Calculated properties

Calculations on AlSb with 30% GaSb, doped with 10^20.35 cm⁻³ Be, grown at 700 °C with anion share 0.6 and 10^−3 bar of hydrogen, annealed at 350 °C with VASP (PBEsol with hybrid band edges) yield a log₁₀ of the hole density in cm⁻³ of 20.28, a thermal ionisation energy of the acceptor of 0.0242 eV, a log10(compensating charge concentration [cm^-3]) of 19.11 and a supersaturation Δμ of 0.464 eV.
With r2SCAN meta-GGA, we obtain for the trigonal Ca3Cu2Si2(0001) surface (P-3m1, no. 164) a work function Φ of 2.97 eV.
Calculations on monoclinic YBi2MnO8 (C2/m, no. 12) with r2SCAN meta-GGA yield an average volume per atom of 14.0 A^3/atom.
Calculations on Pd3SnH (Pm-3m) with r²SCAN+rVV10 yield an average volume per atom of 13.2 A^3/atom.
With r2SCAN meta-GGA, we obtain for monoclinic LiGe2N3 (Cc, no. 9) a ΔH_f of -0.41 eV per atom.
Calculations on a 6 µm, 2 × 10¹⁵ cm⁻³ doped 4H-BP epilayer with DFT (PBEsol) yield a formation energy relative to the binaries of 2.0 meV atom⁻¹.
Calculations on monoclinic CsLi4GaO4 (C2, no. 5) with r2SCAN meta-GGA yield a mass per unit volume of 4.10 g/cm^3 and an E_coh of 4.04 eV per atom.
With r2SCAN meta-GGA, we obtain for hexagonal Y2Si4CN6 (P63, no. 173) a calculated energy gap of 3.43 eV.
With VASP (PBEsol with hybrid band edges), we obtain for CuGaSe2 doped to 10^19 cm⁻³ with lithium and grown in a hydrogen ambient (10^0 bar, 350 °C, anion share 1, copper share 1) a log₁₀ of the hole density in cm⁻³ of 16.41, a log10(compensating charge concentration [cm^-3]) of 18.75 and a supersaturation Δμ of -0.329 eV.
When Cs2Cu2TiSe4 (P42/mcm) is measured, the volume is 27.08 Å³/atom (153 K, diffraction). With r2SCAN meta-GGA, we obtain for tetragonal Cs2Cu2TiSe4 (P42/mcm, no. 132) an average volume per atom of 27.6 A^3/atom.
With r2SCAN meta-GGA, we obtain for monoclinic Hg2AsCl2 (P21/c, no. 14) a mass per unit volume of 6.87 g/cm^3, a decomposition energy (negative if stable) of -4 meV atom⁻¹ and an E_coh of 1.85 eV per atom.
Calculations on tetragonal ThCo2P2 (I4/mmm, no. 139) with r2SCAN meta-GGA yield a largest local moment of 1.03 μ_B, a magnetisation μ_0M of 0.00 T, an abs((N_↑ − N_↓)/(N_↑ + N_↓)) at E_F of 0.0 % and an E(lowest non-FM order) − E(FM) of -13 meV per magnetic atom.
Calculations on monoclinic Li4Ti5O12 (C2/c, no. 15) with DD-r²SCANH yield a DD-r2SCANH minimum direct gap minus fundamental gap of 0.08 eV.
With r2SCAN meta-GGA, we obtain for tetragonal NdMnPO (P4/nmm, no. 129) a ΔH_f of -2.15 eV per atom.
In experiments on YVO4 (I41/amd), the volume is 13.28 Å³/atom (diffraction). Calculations on scheelite-type YVO4 (I41/a) with r²SCAN+rVV10 yield an average volume per atom of 11.7 A^3/atom.
Calculations on monoclinic MoRe7Al8Si8H (Pm, no. 6) (spin-restricted) with r2SCAN meta-GGA yield an average volume per atom of 13.1 A^3/atom.
Calculations on CdAl2Te4 (P-42m) with HSE06+D3 yield a ΔH_f of -0.49 eV per atom.
Calculations on the hexagonal BaAuSb(10-12) surface (P63/mmc, no. 194) with r²SCAN+rVV10 yield a surface energy γ of 0.73 J/m².
With r2SCAN meta-GGA, we obtain for the rhombohedral La2ON(10-14) surface (R-3m, no. 166) a surface energy γ of 0.85 J/m².
With r2SCAN meta-GGA, we obtain for monoclinic ScInF6 (P2/c, no. 13) a ΔH_f of -3.53 eV per atom.
With DFT (PBE), we obtain for the cubic La3Pb(211) surface (Pm-3m, no. 221) a surface energy γ of 0.82 J/m².
With r2SCAN meta-GGA, we obtain for the tetragonal CaPdH2(110) surface (P4/mmm, no. 123) a surface energy γ of 0.75 J/m².
With r²SCAN+rVV10, we obtain for the (0001) surface of FrSbO3 (R-3) a depth of the valence band maximum below the vacuum level in semilocal DFT of 4.02 eV and a χ (semilocal DFT) of 0.71 eV.
Calculations on a sample of MoS2 with 10^19.3 P and 10^16.6 O dopant atoms per cubic centimeter that was grown at 1100 °C (anion share 0.55, hydrogen pressure 10^−4 bar) before annealing at 600 °C with our DFT code (r²SCAN) (remark: hydrogen from H2 or its compound with the anion, whichever gives it the lower chemical potential) yield a log₁₀ of the hole density in cm⁻³ of 18.68, a thermal ionisation energy of the acceptor of 0.109 eV and a supersaturation Δμ of -0.0414 eV.